{"compound": "BaMn2P2", "space_group": "I4/mmm", "method": "HSE06", "spin moment of Mn [μB]": 4.10, "experiment": "ordered moment 4.2 μB (for Mn, give or take 0.1, at a low temperature)"}
{"compound": "CdCl2-type CoCl2", "system": "cell and atomic positions from r²SCAN+U+rVV10", "method": "G₀W₀@HSE06", "calculated band gap [eV]": 5.58, "experiment": "optical gap 3.35 eV (single crystal, charge-transfer absorption edge)"}
{"compound": "brucite Mg(OH)2", "space_group": "P-3m1", "method": "B3LYP", "electronic permittivity": 2.35, "experiment": "electronic permittivity 2.5 (brucite, single crystal, along c, square of measured refractive index)"}
{"compound": "tetragonal Pb2MnO4", "space_group": "P-421c", "method": "PBE", "volume [Å³ per atom]": 15.8, "experiment": "volume 14.98 Å³/atom (diffraction)"}
{"compound": "Ag3PO4", "space_group": "P-43n", "method": "BEEF-vdW", "volume [Å³ per atom]": 14.6, "experiment": "volume 13.68 Å³/atom (diffraction)"}
{"compound": "antifluorite Li2Se", "method": "vdW-DF-cx", "volume [Å³ per atom]": 18.0, "experiment": "volume 18.05 Å³/atom (diffraction)"}
{"compound": "hexagonal La3CuGeSe7", "space_group": "P63", "method": "AM05", "formation energy [eV per atom]": -1.41}
{"compound": "orthorhombic Ta3N5", "method": "B3LYP", "calculated least direct gap [eV]": 2.83}
{"compound": "orthorhombic Ag2VI3O11", "space_group": "Pbca", "method": "BLYP", "volume [Å³ per atom]": 16.9}
{"compound": "orthorhombic LaGaO3", "space_group": "Pnma", "method": "r2SCAN", "static dielectric constant": 27.1, "experiment": "static permittivity 26 (orthorhombic perovskite)"}
{"compound": "Ca2Ge", "space_group": "Pnma", "method": "r2SCAN-L", "formation energy [eV per atom]": -0.69}
{"compound": "NiCr2O4", "space_group": "Fd-3m", "method": "LAK", "formation energy [eV per atom]": -2.21, "experiment": "formation enthalpy -1375.7 kJ/mol, or -2.0369 eV/atom (cubic, 298 K)"}
{"compound": "CrB-type NiB", "method": "r2SCAN-L", "formation energy [eV per atom]": -0.20, "experiment": "formation enthalpy -46 kJ/mol (quoted from thermochemical reference data)"}
{"compound": "Cs2AgF4", "space_group": "Cmce", "method": "r2SCAN", "calculated band gap [eV]": 0.78, "experiment": "Cs2AgF4 (phase not stated): optical gap 2.2 eV (optical absorption)"}
{"compound": "Cs4Ge(P2Se6)2", "space_group": "Pca21", "method": "r2SCAN0", "calculated least direct gap [eV]": 3.33}
{"compound": "TbB4", "space_group": "P4/mbm", "method": "vdW-DF-cx", "lattice constant a [Å]": 7.099, "lattice constant c [Å]": 4.014, "experiment": "a = 7.118, c = 4.029 Å (tetragonal)"}
{"compound": "rutile ZnF2", "method": "revTPSS", "volume [Å³ per atom]": 11.8, "experiment": "volume 11.56 Å³/atom (diffraction)"}
{"compound": "beryllonite (NaBePO4)", "method": "LDA", "remark": "of the electrons alone, at long wavelengths", "refractive index": 1.61, "birefringence": 0.0115, "experiment": "refractive index 1.558 (beryllonite, at 589 nm, single listed index), size of the birefringence 0.009 (beryllonite, single crystal, at 589 nm)"}
{"compound": "HgF2", "space_group": "Fm-3m", "method": "PBE", "lattice constant a [Å]": 5.647, "experiment": "a = 5.54 Å (fluorite type)"}
{"compound": "spinel Co3O4", "method": "optB86b-vdW", "isotropic shear modulus [GPa]": 80.6, "isotropic Young's modulus [GPa]": 215, "isotropic Poisson's ratio": 0.335, "elastic constant C11 [GPa]": 310, "elastic constant C12 [GPa]": 171, "elastic constant C13 [GPa]": 171, "experiment": "shear modulus 83.7 GPa (polycrystal, 295 K, resonant ultrasound spectroscopy), Young's modulus 219 GPa (polycrystal, 295 K, resonant ultrasound spectroscopy), Poisson's ratio 0.308 (polycrystal, 295 K, resonant ultrasound spectroscopy)"}
{"compound": "half-Heusler HfPtSn", "method": "optB86b-vdW", "volume [Å³ per atom]": 21.2, "experiment": "volume 20.94 Å³/atom (diffraction)"}
{"compound": "orthorhombic Cs3Cu2I5", "space_group": "Pnma", "method": "r2SCAN+rVV10", "cohesive energy [eV per atom]": 2.95}
{"compound": "monoclinic CrP4", "space_group": "C2/c", "method": "PBEsol", "spin moment of Cr [μB]": 0.00}
{"compound": "orthorhombic ErFeO3", "space_group": "Pnma", "method": "B3LYP", "electronic permittivity": 5.26}